| compound | symmetry | system | functional | remark | V/N [Å3/atom] | experiment |
|---|---|---|---|---|---|---|
| ZnAuMn₂ | P4/mmm | - | SevenNet-l3i5 (machine-learned potential) | doubtful: it relaxed to a cell whose proportions differ from the given one's by over 8% | 15.7 | - |
| W2Ta2GeSi7 | Pm | - | MACE-MPA-0 (machine-learned potential) | - | 14.1 | - |
| SnRuBa₂O₆ | P4/mmm | - | MACE-MPA-0 (machine-learned potential) | - | 14.1 | - |
| Al₂Ga₂AsP₃ | Fmm2 | uniaxial strain ε = -1% along [010] | SevenNet-l3i5 (machine-learned potential) | - | 21.3 | - |
| SnTiBa₂O₆ | Pmm2 | uniaxial strain ε = +0.5% along [001] | PBE | - | 14.0 | - |
| half-Heusler SnPtMn | - | at a pressure of 6 GPa | PBE | - | 19.0 | SnPtMn (F-43m) at ambient pressure: volume = 20.47 Å³/atom (diffraction) |
| ZrNb3O8 | C222 | - | PBE | - | 12.9 | - |
| B2 IrLu | Pm3̄m | ε_biax = -0.5% in the (001) plane | PBEsol | - | 18.1 | unstrained IrLu (Pm-3m): volume = 18.50 Å³/atom (diffraction) |
| SnZrBa₂O₆ | Fm3̄m | - | WC | - | 14.5 | - |
| zinc-blende SiGe | - | ε_biax = +0.8% in the (001) plane | PET-MAD-S 1.6 (machine-learned potential) | - | 21.6 | - |
| Cu₅Ir | R3̄m | at a pressure of 1.5 GPa | PBEsol | - | 12.8 | - |
| W₂SSe₃ | P3m1 | - | GFN1-xTB (tight binding) | - | 18.3 | - |
| antimony(III) telluride | Pnma | ε_biax = +3% in the (100) plane | PET-OMat-S+D3(BJ) (machine-learned potential) | - | 32.8 | unstrained Sb2Te3 (R-3m): volume = 31.24 Å³/atom (diffraction) |
| ZrHf₃O₈ | P4̄m2 | - | PET-OMat-S (machine-learned potential) | - | 11.3 | - |
| tetragonal PbTiO3 | P4mm | - | MACE-MPA-0+D3(BJ) (machine-learned potential) | - | 13.5 | volume = 12.63 Å³/atom (diffraction) |
| zinc tin antimonide | I4̄2d | - | SCAN | - | 31.1 | - |